First-principles data

formula  symmetry  system  method  remark  mean atomic volume [Å^3/atom]  experiment
Cu2ClBr  P3m1  -0.8% biaxial strain in the (0001) plane  GFN1-xTB (tight binding)  -  22  -
TiPtSi₂  Pmn2₁, #31  -  GGA-PBE  -  16  -
cadmium orthosilicate  I4̄2d, #122  -  GGA-PBE  -  14  -
rock-salt yttrium bismuthide  -  -  MACE-MPA-0 (machine-learned potential)  -  32  -
PbHgO₃  R32, #155  +2% biaxial strain in the (0001) plane  r²SCAN  -  15  -
ferroelectric lithium tantalate  -  -  r2SCAN+rVV10  -  10  volume 10.56 Å³/atom (diffraction)
ordered In₀.₆Ga₀.₄Sb₀.₄As₀.₆  R3m, #160  -  GGA-PBE  -  30  -
rock-salt tin(II) telluride  -  -2% biaxial strain in the (001) plane  GGA-PBEsol  -  30  unstrained SnTe (Fm-3m): volume 31.45 Å³/atom (diffraction)
V2GaN  P63/mmc  +1% uniaxial strain along [0001]  GGA-PBE  -  12  -
ordered Ti₀.₂₅Zr₀.₇₅S₀.₅Se₁.₅  Pm, #6  -  PBE+D3(BJ)  -  23  -
CoIr₂Ru₃  P3̄m1, #164  +0.75% uniaxial strain along [0001]  GGA-PBEsol  -  13  -
zirconium germanate  P2₁/m, #11  -  rigid-ion Morse (force field)  doubtful: it relaxed to a cell whose proportions differ from the given one's by over 8%  12  ZrGeO4 (I41/a): volume 10.41 Å³/atom (diffraction)
TiOF  R-3m  -  GGA-PBEsol  -  10  -
ordered Cd₀.₂₅Hg₀.₇₅S₀.₇₅Te₀.₂₅  P3m1, #156  -  GGA-PBEsol  -  27  -
ordered PbS₀.₂₅Se₀.₇₅  P6̄m2, #187  -  GGA-PBEsol  -  34  -
SnGaMn₆  P6̄m2, #187  -  SevenNet-l3i5 (machine-learned potential)  -  14  -
LiMg  R3̄m, #166  -  GGA-PBEsol  -  21  -
Ag12Sn3Sb  Pmm2  +1% uniaxial strain along [100]  GGA-PBEsol  -  18  -
Au₄NCl  I4̄m2, #119  at 8 GPa  DFT-LDA  -  17  -
FeZr₆Te₂  P6̄2m, #189  -3% biaxial strain in the (0001) plane  PET-OMat-S (machine-learned potential)  -  21  -
antifluorite potassium telluride  -  -1% biaxial strain in the (110) plane  DFT-LDA  -  41  unstrained K2Te (Fm-3m): volume 45.15 Å³/atom (diffraction)
Zr2TiMoTe8  P2/m  -  rev-vdW-DF2  -  27  -
TaNbC2  P-3m1  -  SevenNet-l3i5 (machine-learned potential)  -  12  -
ordered Sc₀.₆Al₀.₄N  R3̄m, #166  +1.5% uniaxial strain along [11-20]  PET-OMat-S (machine-learned potential)  -  10  -
gallium(III) nitride  P6̄m2, #187  -  PBE+D3(BJ)  -  10  GaN (P63mc): volume 11.52 Å³/atom (diffraction)
ordered InTe₀.₅Se₀.₂₅S₀.₂₅  P3m1, #156  -  PBEsol+D3(BJ)  -  30  -
GaIrLi₂  F4̄3m, #216  -  SevenNet-l3i5 (machine-learned potential)  -  14  GaIrLi2 (Fm-3m): volume 13.77 Å³/atom (diffraction)
PtCuGa  F-43m  -  PET-OMat-S (machine-learned potential)  -  16  -
Ga₃PAs₂  Cm, #8  +2.4% uniaxial strain along [001]  PBE+D3(BJ)  -  23  -
Ga₆N₅P  P3m1, #156  -  PET-OMat-S (machine-learned potential)  -  13  -
LaB6  Pm-3m  at 4 GPa  GGA-PBEsol  -  10  LaB6 (Pm-3m) at ambient pressure: volume 10.26 Å³/atom (diffraction)
TiSi4C5  R3m  -  GFN1-xTB (tight binding)  -  11  -